Simulation summary

| crystal | symmetry | case | lab value | theory | remark | VBM depth below vacuum [eV] |
|---|---|---|---|---|---|---|
| cubic BN | #216 | (110) facet, t_film = 5.1 Å | - | HSE06@PBE | - | 7.41 |
| trigonal AsGaInSb | #156 | (11-20) facet, t_film = 8.7 Å | - | PBE | - | 4.86 |
| α-quartz O2Si | #154 | (0001) facet, t_film = 9.2 Å | O2Si (amorphous): ionisation energy 9.4 eV | HSE06@PBE | - | 9.77 |
| trigonal Hg3SeTe2 | #156 | (11-20) facet, t_film = 4.5 Å | - | PBE | - | 4.95 |
| 1T-HfSe2 | - | freestanding sheet, number of layers: 4 | - | HSE06 | - | 5.96 |
| monoclinic AlGa2Li3S3Se3 | #8 | (010) facet, t_film = 5.5 Å | - | r2SCAN | - | 5.29 |
| rock-salt AgCl | - | (110) facet, t_film = 15.4 Å | AgCl (Fm-3m): ionisation energy 6 eV (photoemission threshold) | HSE06@PBE | - | 6.64 |
| monoclinic Mo2Se6W | #8 | freestanding sheet, number of layers: 2 | - | PBE+D3(BJ) | doubtful | 5.02 |
| tetragonal InN4Sc2Y | #139 | (100) facet, t_film = 7.0 Å | - | PBEsol | - | 3.78 |
| In2O3 | C2/m | (100) surface, 5.8 Å film | In2O3 (Ia-3): ionisation energy 8.15 eV | PW91 | - | 6.36 |
| 2H-S2W | - | freestanding sheet, number of layers: 2 | S2W (R3m): ionisation energy 5.74 eV (film, 1 layer) | r2SCAN+rVV10 | - | 5.56 |
| cubic H6LiNaSi | #216 | (110) facet, t_film = 7.5 Å | - | PBE+D3(BJ) | - | 4.59 |
| GeSiO4 | Pmn21 | (100) surface, 8.3 Å film | - | PBE+D3 | - | 6.82 |
| trigonal AlLiS2 | #156 | (11-20) facet, t_film = 5.6 Å | - | HSE03 | - | 6.92 |
| tetragonal N2ScY | #123 | (110) facet, t_film = 7.0 Å | - | AM05 | - | 2.79 |
| cubic AlN | #216 | (110) facet, t_film = 4.7 Å | AlN (P63mc): ionisation energy 9.5 eV (air-exposed epitaxial film, unchanged after sputter and anneal, synchrotron ARUPS) | r2SCAN+D3(BJ) | - | 5.37 |
| hexagonal HfS2 | #186 | freestanding sheet, number of layers: 2 | - | r2SCAN+rVV10 | - | 6.63 |
| matlockite-type BaFI | - | (100) facet, t_film = 6.9 Å | - | PBE+D3(BJ) | - | 4.79 |
| monoclinic SSeW | #8 | freestanding sheet, thickness 1 layer | - | r2SCAN+D3(BJ) | - | 5.53 |
| GeSe2Sn | - | freestanding sheet | - | RPBE | doubtful | 4.12 |
| 2H-CSi | #186 | (10-10) facet, 13.4 Å thick hydrogen-passivated film | - | PBE | - | 4.93 |
| OSSn2 | - | freestanding sheet | - | PBE | doubtful | 5.09 |
| tetragonal HLi4P | #88 | (001) facet, t_film = 12.1 Å | - | WC | - | 3.37 |
| GaSb | - | (110) film, about 9 Å thick, with P for the outermost Sb | - | LDA | - | 5.03 |